formula; symmetry; case; theory; result; expt.
AlP; P42/mnm; -; r2SCAN meta-GGA; static dielectric constant 9; AlP (zincblende, F-43m): static permittivity = 9.8 (298 K)
ZnSiO3; Amm2; -; r2SCAN meta-GGA; volume 13 Å³/atom; ZnSiO3 (C2/c): volume = 11.05 Å³/atom (diffraction)
Al6P3AsSb2; P3m1; -; PET-OMAD-S (machine-learned potential); "lowest optical phonon at the zone centre (negative if imaginary) 37.39 cm⁻¹; mean lattice thermal conductivity at 300 K 19.57 W/(m K); lattice thermal conductivity across the c axis at 300 K 24.07 W/(m K); lattice thermal conductivity along the c axis at 300 K 10.55 W/(m K); mean lattice thermal conductivity at 300 K with a single isotope of each element 19.75 W/(m K)"; -
Mg4Si3GeN8; P1; +2.4% uniaxial strain along [010], other dimensions held; r2SCAN meta-GGA; "energy relative to the unstrained cell 6.093 meV/atom; uniaxial stress, positive in tension 7.394 GPa"; -
HfTi3Mo2Pt2; I4mm; -1.2% biaxial strain in the (110) plane; r2SCAN+SOC; theoretical band gap 0.0 eV; -
Pd2Rb4As3P; Pm; -; DFT (PBEsol); "shear modulus (Hill average) 11.43 GPa; Young's modulus (Hill average) 29.12 GPa; highest zone-centre vibration of the computed cell 386.6 cm⁻¹; energy of mixing from Rb2PdP2 and Rb2PdAs2 in the Cmcm structure 2.479 meV/atom; Poisson's ratio (Hill average) 0.275; longitudinal speed of sound in a polycrystal 2.835 km/s"; -
InBr3; C2/m; -; rVV10; volume 32 Å³/atom; volume = 30.33 Å³/atom (diffraction)
SnSi3Ge3C; Cm; -; r2SCAN meta-GGA; "density 4.588 g/cm³; mean distance to the nearest neighbour 2.230 Å; lattice constant a 12.56 Å; lattice constant b 3.762 Å; lattice constant c 6.730 Å; β of the conventional cell 99.75 °"; -